DFT results

With r2SCAN, we obtain for LiNi6Ga5O16 [C2, No. 5] an incompressibility of 187 GPa.
With r2SCAN, we obtain for Pd3Pt3Sn2Si [P-62m, No. 189] a volume per atom of 16.3 Å³ per atom.
Calculations on Na2RhF6 [P-31m, No. 162] with r2SCAN yield a volume per atom of 13.0 Å³ per atom.
With r2SCAN, we obtain for NaNb24C12O8 [P-3m1, No. 164] a weighted surface energy γ̄ (Wulff shape) of 0.54 J/m2, an area fraction of the dominant facet family in the Wulff shape of 81 %, a Wulff shape flatness of 8.92, a degree of elongation of the equilibrium particle shape of 1 and a sphericity of the equilibrium crystal shape of 0.45.
Calculations on Y3ThCu8 [Pmm2] with r2SCAN yield a volume per atom of 18.0 Å³ per atom.
Calculations on the (10-10) surface of ZrVC2 [P63/mmc] with r2SCAN yield a work function Φ of 3.34 eV.
Calculations on Cs2MgHg2S4 [Ibam] with r²SCAN+rVV10 yield a calculated band gap E_g of 2.82 eV.
Calculations on α-quartz GeO2 [P3221] with r²SCAN, at 300 K with vibrations yield a V(300 K) from r2SCAN with phonon contributions of 13.75 Å³ per atom. Experiment gives it a volume of 13.54 Å³/atom (298 K, diffraction).
With HSE06, as a correction to r²SCAN+rVV10, we obtain for a (010) slab of KMo2O4F5 [Pnma, No. 62] an ionisation energy calculated with HSE06 of 10.08 eV and a depth of the HSE06 conduction band edge below the vacuum level at the most stable surface of 5.38 eV.
Calculations on Co5Ge [P4/mmm, No. 123] with r2SCAN yield an elastic shear modulus of 78 GPa and an elastic modulus (E) of 204 GPa.
Calculations on a (102) slab of Tl3VO4 [I-42m, No. 121] with r2SCAN (remark: perhaps lowered by a distortion) yield a surface energy of 0.05 J/m2.
Calculations on Sb7Te [R3m] with r²SCAN+rVV10 yield an enthalpy of formation of 0.02 eV atom⁻¹.